Computed values

DFT-r2SCAN predicts that orthorhombic TaMo (Cmmm) has a mean atomic volume of 17 Å³ per atom.
DFT-PBEsol gives orthorhombic ordered Zr₀.₅Ti₀.₅Ge (Amm2) a mean atomic volume of 17 Å³ per atom.
DFT-r2SCAN predicts that Hf3Nb2N5 (R-3m) (+1% uniaxial strain along [1-100]) has a mean atomic volume of 11 Å³ per atom.
DFT-PBEsol predicts that orthorhombic ordered GaP₀.₅As₀.₅ (Pmn2₁) (+1% biaxial strain in the (001) plane) has a mean atomic volume of 22 Å³ per atom.
WC gives BaCuSF (P4/nmm) a mean atomic volume of 18 Å³ per atom.
Experiment gives ZrO2 (P42/nmc) a volume of 11.16 Å³/atom (diffraction). MS2 predicts that tetragonal zirconium oxide (ZrO₂) (P4₂/nmc) has a mean atomic volume of 11 Å³ per atom.
DFT-PBE predicts that trigonal ordered Ge₀.₆₂₅Si₀.₃₇₅ (P3m1) (-1% uniaxial strain along [11-20]) has a mean atomic volume of 22 Å³ per atom.
DFT-PBEsol gives monoclinic LuScTi₂O₇ (C2/m) a mean atomic volume of 14 Å³ per atom.
In experiments on unstrained RuAl (Pm-3m), the volume is 13.39 Å³/atom (diffraction). DFT-PBEsol gives B2 ruthenium aluminide (-2% biaxial strain in the (001) plane) a mean atomic volume of 13 Å³ per atom.
Experimentally, GaAs (F-43m) at ambient pressure has a volume of 22.59 Å³/atom (diffraction). DFT-PBE predicts that hexagonal gallium(III) arsenide (GaAs) (P6₃/mmc) (at 12 GPa) has a mean atomic volume of 18 Å³ per atom.
In the lab, unstrained MoTe2 (P63/mmc) shows a volume of 24.96 Å³/atom (diffraction). PBE+D3(BJ) predicts that 1T'-molybdenum ditelluride (-0.8% biaxial strain in the (001) plane) has a mean atomic volume of 24 Å³ per atom.
PET-MAD-S 1.6 (machine-learned potential) predicts that cubic Li₂CuBi (Fm3̄m) has a mean atomic volume of 17 Å³ per atom.
SevenNet-l3i5 (machine-learned potential) predicts that orthorhombic ScTaIn₂As₂ (F222) (+1.5% biaxial strain in the (001) plane) has a mean atomic volume of 20 Å³ per atom.
DFT-r2SCAN gives orthorhombic ordered In₀.₅Al₀.₅Sb₀.₅As₀.₅ (Pmm2) a mean atomic volume of 29 Å³ per atom.
When NiFe (P4/mmm) is measured, the volume is 11.49 Å³/atom (diffraction). DFT-PBE gives tetrataenite (NiFe) a mean atomic volume of 11 Å³ per atom.
DFT-PBE gives orthorhombic Ca₃ZnO₄ (Imm2) a mean atomic volume of 16 Å³ per atom.